Calculated properties

## BaAu5 (space group P6/mmm), (21-31) surface
r²SCAN+rVV10 results
work function: 3.93 eV

## CaAl2O4 (space group P6322)
HSE06 hybrid DFT results
volume: 13.3 Å³ per atom
observed: CaAl2O4 (P21/c): volume = 12.73 Å³/atom (diffraction)

## Ti2SnO6 (space group P4_2/mnm, no. 136)
G0W0@r²SCAN (with r²SCAN's spin-orbit coupling added) results
calculated least direct gap by G0W0 with spin-orbit coupling: 3.41 eV
calculated excess of the least direct gap over the band gap by G0W0 with spin-orbit coupling: 0.00 eV

## 2H-CuAlO2
DD-r²SCANH with spin-orbit coupling results
calculated band gap: 3.96 eV

## rhombohedral V2O3
HSE06, on the structure from r²SCAN+U, of the electrons alone, at long wavelengths results
birefringence: 0.005
refractive index: 2.387

## Li3Nb3TeO12 (space group P1)
r2SCAN meta-GGA results
bulk modulus: 117 GPa

## Nb13In3 (space group Amm2, no. 38)
r2SCAN meta-GGA results
bulk modulus: 157 GPa

## Zn3Al2Te6 (space group C2), (100) surface
r²SCAN+rVV10 results
surface energy: 0.55 J/m²

## Li3ScMg4 (space group Im-3m, no. 229)
r2SCAN meta-GGA results
volume: 22.0 Å³ per atom

## ThCo2Al10 (space group Cmcm, no. 63)
r²SCAN, from the optical spectrum results
plasma energy of the free electrons: 3.00 eV

## Mn5O8 (space group C2/m)
DFT (PBEsol) results
mean linear thermal expansion at 300 K in the full quasi-harmonic approximation by PBEsol: 6.0 10⁻⁶/K
share of the positive part of the expansion at 300 K that modes with a negative Grüneisen parameter cancel, by PBEsol: 20 %

## ordered Ba1.5Sr0.5ZnWO6 (space group R3m, no. 160)
HSE06 hybrid DFT results
calculated band gap with spin-orbit coupling: 4.53 eV
density: 7.50 g/cm³
energy above competing phases: 11 meV/atom